Computed values

BKS (force field) gives low cristobalite (silicon dioxide) an atomic volume of 13.2 Å3/atom. As measured, it has a volume of 14.27 Å³/atom (296 K, diffraction).
PET-MAD-S 1.6 (machine-learned potential) predicts that Sr$_{6}$SnPbO$_{2}$ (P4/mmm, no. 123) (P4/mmm order with 33% unlike pairs) has an atomic volume of 27.5 Å3/atom.